{"formula": "Sr3SiS", "sg": "P3m1", "case": "at 1 GPa", "xc": "PET-OMAD-S (machine-learned potential)", "volume [Å3/atom]": 31.4}
{"formula": "GeBi4Te7", "sg": "P-3m1", "case": "+3% equibiaxial strain in (0001)", "xc": "r2SCAN", "mh* (harmonic average over directions) [m0]": 0.082}
{"formula": "ZnK3H5", "sg": "I4/mcm", "case": "+1.5% equibiaxial strain in (100)", "xc": "HSE06@PBE", "calculated minimum vertical band gap [eV]": 4.835}
{"formula": "MoNi", "sg": "P4/mmm", "case": "+1.6% biaxial strain in the (001) plane, other dimensions held", "xc": "PBEsol", "calculated band gap Eg [eV]": 0.00}
{"formula": "NbC (niobium carbide)", "sg": "P63/mmc", "case": "external pressure of 10 GPa", "experiment": "NbC (Fm-3m) at ambient pressure: volume 11.16 Å³/atom (diffraction)", "xc": "CHGNet 0.3.0 (machine-learned potential)", "volume [Å3/atom]": 11.6}
{"formula": "SnTiSrBaO6", "sg": "Pmmm", "case": "+2.4% equibiaxial strain in (100)", "xc": "LDA", "electron band mass [m0]": 0.40}
{"formula": "NiAs-type CrSb", "sg": "P63/mmc", "experiment": "ordered moment 2.7 μB (for Cr, 298 K, neutron diffraction)", "xc": "PBE+rVV10L", "density of electronic states g(E) within roughly 0.2 eV on either side of the Fermi level [states/eV per atom]": 0.564, "average Fermi velocity [10⁵ m/s]": 4.633, "spin polarization near the Fermi level [%]": 31.86, "largest atomic spin magnetic moment [μ_B]": 2.857}
{"formula": "CuNaS", "sg": "P4/nmm", "case": "+3% equibiaxial strain in (001)", "xc": "r2SCAN", "softest optical mode frequency at q = 0 (negative if unstable) [1/cm]": 61.29}
{"formula": "YLa5O9", "sg": "R3", "xc": "PBE", "calculated minimum vertical band gap [eV]": 4.033}
{"formula": "ZnCdCl2Br2", "sg": "Cm", "case": "+2% equibiaxial strain in (100)", "xc": "LDA", "electron band mass [m0]": 0.29}
{"formula": "WMo3SeTe7", "sg": "P3m1", "case": "+1.5% biaxial strain in the (0001) plane, other dimensions held", "xc": "r2SCAN+rVV10", "average nearest-neighbour interatomic distance [angstrom]": 2.702, "minimum first-shell distance around Te [angstrom]": 2.724, "maximum first-shell bond length around tellurium [angstrom]": 2.735}
{"formula": "Au2BiSbSe4", "sg": "Cc", "xc": "PBE", "density [g/cc]": 6.726, "average nearest-neighbour interatomic distance [angstrom]": 2.544, "lattice constant a [angstrom]": 18.04, "unit-cell parameter b [angstrom]": 4.698, "unit cell dimension c [angstrom]": 12.21, "angle β between the conventional lattice vectors a and c [deg]": 96.64}
{"formula": "Ga8CuLu2", "sg": "P4/mmm", "xc": "PBE", "elastic constant C33 [GPa]": 121.5, "elastic constant C44 [GPa]": 31.32, "polycrystalline Poisson's ratio ν (Hill average)": 0.292, "longitudinal sound speed in the polycrystalline material [km s⁻¹]": 3.789, "speed of sound (shear waves, polycrystal) [km s⁻¹]": 2.052, "Debye temperature from elastic constants [K]": 258.8}
{"formula": "In2TeS", "sg": "R-3m", "case": "at 1.5 GPa", "xc": "PBEsol", "density of electronic states g(E) within roughly 0.2 eV on either side of the Fermi level [states/eV per atom]": 0.452, "average Fermi velocity [10⁵ m/s]": 7.783}
{"formula": "CuInO", "sg": "Cmme", "xc": "PBE", "remark": "doubtful: it includes the strain energy of another functional's geometry", "E_f [eV atom⁻¹]": -0.42}
{"formula": "SiGeN2O", "sg": "P21", "case": "-1% equibiaxial strain in (100)", "xc": "HSE06@PBE", "calculated band gap Eg [eV]": 5.46}